{"compound": "Ga3AlNP3", "space_group": "Amm2", "method": "GAM", "remark": "doubtful: the gap is so narrow that the bands may be crossed or inverted", "computed lowest direct band-gap energy E_dir [eV]": 0.117}
{"compound": "AuIr3", "space_group": "R-3m", "method": "DFT-PBEsol", "N(E) within ~0.2 eV of EF [states/eV per atom]": 0.919, "avg. Fermi velocity vF [10⁵ m/s]": 5.237, "relative energy vs. the I4/mmm polymorph [meV/atom]": -161.2}
{"compound": "Bi3S4", "space_group": "R-3m", "system": "-1.6% biaxial strain in the (0001) plane", "method": "HSE06+D3(BJ)", "computed VBM–CBM gap [eV]": 0.0}
{"compound": "HfY3N4", "space_group": "Cmmm", "method": "MS-PBEl", "V/N [Å^3/atom]": 14}
{"compound": "H-type lanthanum pyrosilicate", "system": "-0.8% uniaxial strain along [010]", "method": "hybrid DFT (HSE06)", "computed VBM–CBM gap [eV]": 6.9}
{"compound": "strontium metatantalate (SrTa2O6)", "space_group": "P-31m", "system": "+2.4% biaxial strain in the (10-10) plane", "method": "hybrid DFT (HSE06)", "V/N [Å^3/atom]": 15, "measured": "unstrained SrTa2O6 (Pnma): volume 13.12 Å³/atom (diffraction)"}
{"compound": "InNbTaC", "space_group": "P-3m1", "method": "MACE-MPA-0 (machine-learned potential)", "elastic stiffness coefficient c44 [GPa]": 73.39, "Poisson's ratio (Voigt–Reuss–Hill average)": 0.288, "longitudinal sound velocity vl (polycrystalline) [km/s]": 5.196, "polycrystalline shear wave velocity [km/s]": 2.836, "θD from elastic constants [K]": 372.8}
{"compound": "C8H4N2", "space_group": "P21/c", "method": "DFT (r2SCAN)", "computed VBM–CBM gap [eV]": 3.6}
{"compound": "HfCs2F4Br2", "space_group": "C2/m", "method": "DFT-PBEsol", "V/N [Å^3/atom]": 28}
{"compound": "Zn2Co3", "space_group": "P4/mmm", "method": "MACE-MPA-0 (machine-learned potential)", "B0 [GPa]": 150}
{"compound": "cobalt disilicide (CoSi2)", "space_group": "C2/m", "method": "revTPSS", "remark": "doubtful: it includes the strain energy of another functional's geometry", "relative energy vs. the I4/mcm polymorph [meV/atom]": 39.58}
{"compound": "Ag3Cd2SbO6", "space_group": "C2/m", "method": "hybrid DFT (HSE06)", "computed lowest direct band-gap energy E_dir [eV]": 1.568}
{"compound": "PtCs2As2", "space_group": "Cmcm", "method": "LC-ωPBE", "computed VBM–CBM gap [eV]": 5.8}
{"compound": "GaPbFe2Mn4", "space_group": "P-4m2", "method": "PBEsol+DMFT", "remark": "not the ground state", "computed VBM–CBM gap [eV]": 0.0}
{"compound": "CuNpAsO", "space_group": "P4/nmm", "method": "PBEsol+SOC", "N(E) within ~0.2 eV of EF [states/eV per atom]": 1.355, "largest local magnetic moment (spin contribution) [Bohr magnetons]": 2.858, "largest orbital moment magnitude on any atom [Bohr magnetons]": 2.387}
{"compound": "L11 CuPt", "system": "-1.5% uniaxial strain along [11-20]", "method": "DFT (r2SCAN)", "N(E) within ~0.2 eV of EF [states/eV per atom]": 0.385, "avg. Fermi velocity vF [10⁵ m/s]": 8.183, "E(ε) − E(0) [meV/atom]": 2.881, "uniaxial stress (+ tensile, − compressive) [GPa]": -4.415}
{"compound": "V2CSb", "space_group": "P63/mmc", "method": "PET-OMat-S (machine-learned potential)", "V/N [Å^3/atom]": 14}
{"compound": "Ga5C3N", "space_group": "P63mc", "method": "PET-MAD-S 1.6+D3(BJ) (machine-learned potential)", "B0 [GPa]": 156}
{"compound": "PdY4O7", "space_group": "C2/m", "method": "DFT-PBEsol", "formation energy [eV/atom]": -3.1}
{"compound": "Sc3C2Ge", "space_group": "P63/mmc", "system": "-1.5% biaxial strain in the (11-20) plane", "method": "DFT-PBEsol", "cell parameter a [Å]": 3.231, "cell parameter along the c axis [Å]": 19.45, "density ρ [g/cm³]": 4.306, "avg. NN distance rNN [Å]": 2.353, "shortest Ge–neighbor distance in the first coordination shell [Å]": 2.961, "longest Ge bond length in the first coordination shell [Å]": 3.306}
{"compound": "Co2YBaO5", "space_group": "P4/mmm", "system": "spins alternating (001) planes", "method": "MGGAC", "total magnetic moment per atom [Bohr magnetons per atom]": 0.0}
{"compound": "TiNbRu3Al3", "space_group": "Pmm2", "method": "DFT (r2SCAN)", "N(E) within ~0.2 eV of EF [states/eV per atom]": 0.681}
{"compound": "BiPd6Ti", "space_group": "P4/mmm", "method": "PET-MAD-S 1.6 (machine-learned potential)", "V/N [Å^3/atom]": 16}
{"compound": "Pd7Ta", "space_group": "I4/mmm", "method": "DFT-PBEsol", "formation energy [eV/atom]": -0.3}